DFT results

According to optB88-vdW, ZrGeO$_{4}$ [I4$_{1}$/amd] ((001) plane strained biaxially by +0.5%) has an E$_{strain}$ of 0.620 meV/atom and a direction-averaged in-plane stress σ$_{ip}$ (positive for tension) of 1.611 GPa. According to TPSSh, Hf$_2$SrBaO$_6$ [R3, no. 146] has a calculated electronic band gap of 5.57 eV. At the DFT (PBEsol) level, tetragonal SrWO$_{4}$ (+1.6% strain applied along the [110] axis) (remark: without LO-TO splitting) shows a highest optical phonon frequency at Γ of 913 cm⁻¹. As measured, unstrained SrWO4 (I41/a) has a highest zone-centre phonon of 921 cm⁻¹ (room-temperature Raman scattering). At the mTASK level, CaPbCdO$_{2}$Br$_{2}$ [Cm] (remark: doubtful) shows an average electron effective mass of 0.82 m_0. At the vdW-DF-C09 level, TiVMo2O6 [R3] (remark: doubtful) shows a magnetization M of 0.10 μ_B/atom. At the DFT (PBEsol) level, Ga2AlSbAs2 [Cm] shows an average electron effective mass of 0.04 m_0. According to rMS-RPBEl, Ga$_{3}$PSb$_{2}$ [I$\bar{4}$m2] (at a pressure of 1 GPa) (remark: doubtful: the cell isn't fully relaxed) has a calculated E$_{g}$ (direct) of 0.260 eV. According to DFT (r2SCAN), Rb$_{3}$BiF$_{6}$ [R3] has a ⟨ε$_{∞}$⟩ of 2.150, a polarization-averaged long-wavelength refractive index of 1.466 and a signed birefringence (n$_{ε}$ − n$_{ω}$) of -0.015. At the DFT (PBEsol) level, AgHBrI [Pm] shows an average electron effective mass of 0.37 m_0. According to r2SCAN+rVV10, MgHg$_{4}$SeTe$_{4}$ [Imm2] (at a pressure of 4 GPa) has a V/N of 30.6 Å³/atom. According to HISS, Y$_{2}$Se$_{3}$ [P2$_{1}$/m] (cell parameters taken from Bi$_{2}$Se$_{3}$) has a calculated electronic band gap of 2.60 eV. According to SCAN+rVV10, Ga4P3As [P3m1] (-1% biaxial strain in the (11-20) plane) has an E$_{strain}$ of 1.886 meV/atom and a direction-averaged in-plane stress σ$_{ip}$ (positive for tension) of -1.880 GPa. According to PET-OMat-S (machine-learned potential), AlNiP [I4/mmm] has a C$_{44}$ of 14.69 GPa and a ν$_{VRH}$ of 0.386. At the DFT-LDA level, Heusler MnNi$_{2}$Al shows an electronic density of states near the Fermi level (within about 0.2 eV) of 0.710 states/eV per atom, a mean carrier speed at the Fermi energy of 3.860 10⁵ m/s, a spin polarization near E$_{F}$ of -32.61 % and a maximum spin magnetic moment on a single atom of 3.056 μB. According to DFT (r2SCAN), Y$_{3}$TiRu$_{4}$ [P4/mmm] has a formation energy per atom of -0.39 eV/atom. According to DFT (PBEsol), MgCd$_{3}$SeS$_{3}$ [R3m] has a ⟨ε$_{∞}$⟩ of 5.903 and a polarization-averaged long-wavelength refractive index of 2.430.